{"compound": "In₂Al₃As₃P₂", "space_group": "R3m, #160", "system": "4.5 GPa", "method": "r2SCAN meta-GGA", "volume [Å³ per atom]": 23}
{"compound": "half-Heusler ScNiBi", "space_group": "F-43m", "method": "DFT (PBEsol)", "volume [Å³ per atom]": 20}
{"compound": "CrGaNbVO8", "space_group": "Cm", "method": "r2SCAN meta-GGA", "volume [Å³ per atom]": 12}
{"compound": "YRhTe", "space_group": "F-43m", "method": "DFT (PBEsol)", "volume [Å³ per atom]": 22}
{"compound": "Sc2Ni2Ge", "space_group": "Immm", "method": "vdW-DF2", "volume [Å³ per atom]": 17}
{"compound": "V₃B₄", "space_group": "Immm, #71", "method": "PET-OMat-S (machine-learned potential)", "volume [Å³ per atom]": 9, "observed": "volume 8.62 Å³/atom (295 K, diffraction)"}
{"compound": "CdNS3", "space_group": "R-3", "method": "rVV10", "volume [Å³ per atom]": 19}
{"compound": "TaTiCN", "space_group": "Imm2, #44", "method": "DFT (PBEsol)", "volume [Å³ per atom]": 10}
{"compound": "ZrFeRhGa", "space_group": "F-43m", "system": "+1.5% biaxial strain in the (001) plane", "method": "BLYP", "volume [Å³ per atom]": 16}
{"compound": "GaAlNAs", "space_group": "Pmn2₁, #31", "method": "vdW-DF-cx", "volume [Å³ per atom]": 16}
{"compound": "AlB₄N₅", "space_group": "I-4, #82", "method": "r2SCAN meta-GGA", "volume [Å³ per atom]": 7}
{"compound": "Sc₂S₂Te", "space_group": "Immm, #71", "system": "+3% isotropic strain within the (100) plane", "method": "r2SCAN meta-GGA", "volume [Å³ per atom]": 26}
{"compound": "tiemannite (mercury selenide)", "system": "+2% isotropic strain within the (110) plane", "method": "HSE06 hybrid DFT", "volume [Å³ per atom]": 30, "observed": "unstrained HgSe (F-43m): volume 28.15 Å³/atom (diffraction)"}
{"compound": "SrAuIn₂Ge", "space_group": "I4mm, #107", "system": "ε_[110] = +1%, uniaxial", "method": "DFT-LDA", "volume [Å³ per atom]": 23}
{"compound": "LiCdBiF6", "space_group": "P3", "method": "SevenNet-0 (machine-learned potential)", "volume [Å³ per atom]": 12}
{"compound": "CaAg₄Zn₂", "space_group": "I4/mmm, #139", "method": "HSE06 hybrid DFT", "volume [Å³ per atom]": 19}
{"compound": "MgIrPtZn", "space_group": "F-43m, #216", "method": "rMS-RPBEl", "volume [Å³ per atom]": 14}
{"compound": "Cs₂CaGeCl₆", "space_group": "Fm-3m, #225", "method": "DFT (PBEsol)", "volume [Å³ per atom]": 30}
{"compound": "Zn₅Se₄Te", "space_group": "I-4m2, #119", "system": "-2% isotropic strain within the (100) plane", "method": "HSE06 hybrid DFT", "volume [Å³ per atom]": 24}
{"compound": "L12 AlPt₃", "method": "rMS-RPBEl", "volume [Å³ per atom]": 15}
{"compound": "RbCuS", "space_group": "Cmcm, #63", "method": "r2SCAN+D4", "volume [Å³ per atom]": 33}
{"compound": "RbKMg₂Sb₂", "space_group": "P4mm, #99", "method": "PBEsol+D3(BJ)", "volume [Å³ per atom]": 30}
{"compound": "wurtzite AlAs", "space_group": "P63mc", "system": "-1.2% uniaxial strain along [0001]", "method": "DFT (PBEsol)", "volume [Å³ per atom]": 23, "observed": "unstrained AlAs (F-43m): volume 22.67 Å³/atom (diffraction)"}
{"compound": "ZrTiAs₂", "space_group": "P-3m1, #164", "method": "DFT-LDA", "volume [Å³ per atom]": 18}